| formula | symmetry | system | experimental value | theory | volume [Å³/atom] |
|---|---|---|---|---|---|
| AgAlO2 | P63/mmc | - | volume 11.09 Å³/atom (diffraction) | DFT (PBEsol) | 11 |
| Cs1 Ge1 I6 Sb1 | P312, No. 149 | pressure: 2 GPa | - | HSE06 hybrid DFT | 43 |
| S4 Se6 Sn4 Ti1 | P3m1, No. 156 | - | - | SevenNet-l3i5+D3(BJ) (machine-learned potential) | 24 |
| Mo2 Nb4 Ti3 | P3̄m1, No. 164 | - | - | DFT (PBEsol) | 17 |
| Ga3 Pd2 | P3̄m1, No. 164 | - | - | MACE-MPA-0 (machine-learned potential) | 17 |
| Co2 Fe1 | C2/c, No. 15 | - | - | DFT (PBEsol) | 11 |
| ordered RbCl₀.₂₅Br₀.₇₅ | Pm3̄m, No. 221 | - | - | r2SCAN meta-GGA | 40 |
| La1 Lu1 O8 V2 | I4̄m2, No. 119 | - | - | r2SCAN meta-GGA | 14 |
| As1 Cl1 Se1 | P3m1, No. 156 | - | - | rVV10 | 25 |
| Ag4 Ca1 P2 | Cmmm, No. 65 | pressure: 5 GPa | - | r2SCAN meta-GGA | 17 |
| B2 Ga3 P3 Sb2 | R3m, No. 160 | +1% isotropic strain within the (0001) plane | - | DFT (PBEsol) | 20 |
| Cs3LaSc2S6 | Cm | - | - | HSE06 hybrid DFT | 28 |
| B2 PdCu | Pm-3m | - | volume 13.34 Å³/atom (diffraction) | TM | 13 |
| Ge4 Ni2 Ti1 Zr1 | P4mm, No. 99 | pressure: 10 GPa | - | HSE06 hybrid DFT | 14 |
| B2 PdAl | Pm-3m | - | - | DFT (PBEsol) | 14 |
| Ag1 Cu1 Ge1 S3 Se1 Sr1 | P1, No. 1 | - | - | DFT (PBEsol) | 21 |
| Pb7Sn3 | C2/m | - | - | r2SCAN meta-GGA | 30 |
| Cd1 N1 Y3 | Pm3̄m, No. 221 | - | - | TM | 22 |
| Au1 Ni4 Yb1 | F4̄3m, No. 216 | - | - | BEEF-vdW | 14 |
| Ge2SO3 | P21 | - | - | DFT (PBEsol) | 17 |
| Br2 Fr1 K1 | R3̄m, No. 166 | - | - | LDA+SOC | 39 |
| Au1 In1 | Pnma, No. 62 | - | - | DFT (PBEsol) | 21 |
| Ga3 In1 S1 Te3 | P3m1, No. 156 | -2% isotropic strain within the (0001) plane | - | HSE06+D3 | 29 |
| Cr1 Ta4 W1 | P4/mmm, No. 123 | - | - | HSE06 hybrid DFT | 17 |
| Cs1 I1 Li2 Te1 | I4mm, No. 107 | - | - | r2SCAN-L | 33 |
| CdHg3SeTe3 | R3m | - | - | Stillinger-Weber (force field) | 32 |
| KHg2AlS4 | I222 | at 0.5 GPa | - | mBEEF | 27 |
| CuCd2GaSe4 | I-4 | -3.6% biaxial strain in the (110) plane | - | SevenNet-l3i5 (machine-learned potential) | 25 |
| ordered Sn₀.₅Ge₀.₂Si₀.₃ | Imm2, No. 44 | -2.4% isotropic strain within the (100) plane | - | GFN1-xTB (tight binding) | 27 |
| Bi2 O2 S1 | Pnnm, No. 58 | pressure: 8 GPa | - | mBEEF | 16 |
| Cu1 Ga1 N2 Ti4 | P6̄m2, No. 187 | - | - | r2SCAN meta-GGA | 13 |
| Au1 In1 Ni1 Pd1 | Pmmm, No. 47 | - | - | r2SCAN meta-GGA | 16 |